palladium telluride (PdTe2) (No. 164) (+2% biaxial strain in the (0001) plane) was studied in MACE-MPA-0 (machine-learned potential) (remark: without LO-TO splitting), where its top optical phonon equals 148 cm-1.
Within DFT (PBEsol), strontium lead titanium oxide (SrPbTi2O6) (No. 25) (remark: without LO-TO splitting) is found to have a top optical phonon of 720 cm-1.
the Be-Pd-Zn compound Be4PdZn (No. 216) was studied in PET-OMat-S (machine-learned potential) (remark: without LO-TO splitting), where its top optical phonon equals 766 cm-1.
In experiments on FeSi (P213), the highest zone-centre phonon is 454 cm⁻¹ (cubic B20, single crystal, 4 K, far-infrared reflectivity). epsilon-FeSi was studied in PET-OMat-S (machine-learned potential) (remark: without LO-TO splitting), where its top optical phonon equals 467 cm-1.
WHfO4 (Cmmm) was studied in PET-OMAD-S (machine-learned potential) (remark: without LO-TO splitting), where its top optical phonon equals 721 cm-1.
CuBiNF (No. 160) was studied in DFT-LDA (remark: doubtful; without LO-TO splitting), where its top optical phonon equals 327 cm-1.
Within DFT-LDA, B2 RhAl (remark: without LO-TO splitting) is found to have a top optical phonon of 294 cm-1.
ordered Cd0.5Hg0.5Te (No. 156) (at 2 GPa) was studied in Stillinger-Weber (force field) (remark: without LO-TO splitting), where its top optical phonon equals 206 cm-1.
Within r2SCAN meta-GGA, fluorite-type PtIn2 (+2% biaxial strain in the (001) plane) (remark: without LO-TO splitting) is found to have a top optical phonon of 144 cm-1.
Experimentally, unstrained In2O3 (R-3c) has a highest zone-centre phonon of 590.3 cm⁻¹ (powder, room-temperature Raman scattering). Within DFT (PBE), corundum-type In2O3 (+2% biaxial strain in the (0001) plane, other dimensions held) (remark: without LO-TO splitting) is found to have a top optical phonon of 527 cm-1.
InSc2BN4 (No. 8) (+1.5% biaxial strain in the (010) plane, other dimensions held) was studied in DFT (PBEsol) (remark: without LO-TO splitting), where its top optical phonon equals 1023 cm-1.
LiNbO3-type MgSnO3 was studied in PET-OMat-S (machine-learned potential) (remark: without LO-TO splitting), where its top optical phonon equals 641 cm-1.